Calculated properties

Q: What does LAK give for trigonal barium manganese tungsten oxide BaMnWO$_6$ (P312, trigonal) (remark: doubtful: it includes the strain energy of another functional's geometry)?
A: The ΔE$_f$ is -2.6 eV/atom.

Measurements on unstrained BeO (P63mc) find a volume of 6.90 Å³/atom (diffraction).
Q: What does Tersoff (force field) give for BeO (I4/m) (+3% biaxial strain in the (001) plane)?
A: The mean atomic volume is 10 A^3/atom.

Task: estimate the PBEsol+DMFT result for orthorhombic iron nickel silicide Fe$_2$NiSi (Imm2, orthorhombic).
Answer: largest lasting magnetic moment of any d shell in the paramagnetic regime 2.339 μ_B and largest instantaneous d-shell magnetic moment 2.601 μ_B

Task: estimate the HSE06 result for monoclinic ordered MgScMo$_{0.5}$W$_{0.5}$O$_4$ (C2/m, monoclinic) (remark: not the ground state).
Answer: calculated bandgap 1.8 eV

Q: What does optB88-vdW give for hexagonal tantalum iridium germanide TaIrGe (P$\bar{6}$m2, hexagonal)?
A: The ΔE$_f$ is -0.4 eV/atom.

Task: estimate the HSE06 result for cubic Sc-Zr-Ni compound ScZrNi$_2$ (Fm$\bar{3}$m, cubic).
Answer: calculated bandgap 0.0 eV

Task: estimate the r²SCAN result for Sr2SiN2F2 (P-3m1).
Answer: calculated minimum direct band gap 1.810 eV

Task: estimate the PET-OMat-S (machine-learned potential) result for monoclinic InGa$_2$Al$_3$As$_4$Sb$_2$ (Cm, monoclinic).
Answer: mean atomic volume 27 A^3/atom

Task: estimate the r²SCAN result for V10NiPt (P-1).
Answer: mean atomic volume 13 A^3/atom

Task: estimate the r²SCAN result for rhombohedral CsBa$_2$O$_6$At (R$\bar{3}$, rhombohedral).
Answer: static dielectric constant ε$_0$ 11

Q: What does LDA give for Ga3B2P5 (Imm2)?
A: The hole eff. mass (directional harmonic avg.) is 0.235 m_e.

Task: estimate the r²SCAN result for orthorhombic Ba$_4$PCl$_5$ (Immm, orthorhombic) (remark: doubtful).
Answer: hole eff. mass (directional harmonic avg.) 2.788 m_e

Task: estimate the TPSSh result for Cd2Mg2SeTe3 (Pmm2).
Answer: calculated minimum direct band gap 2.043 eV

Task: estimate the vdW-DF3-opt2 result for Cd3NCl2I (Pm).
Answer: calculated bandgap 0.8 eV

Experiment gives VSi2 (P6222) a volume of 12.82 Å³/atom (diffraction).
Task: estimate the rMS-RPBEl result for C40 vanadium disilicide.
Answer: mean atomic volume 13 A^3/atom

Task: estimate the evGW0@PBEsol result for hexagonal BaHOI (P6$_3$mc, hexagonal) (1.5 GPa).
Answer: calculated minimum direct band gap 6.194 eV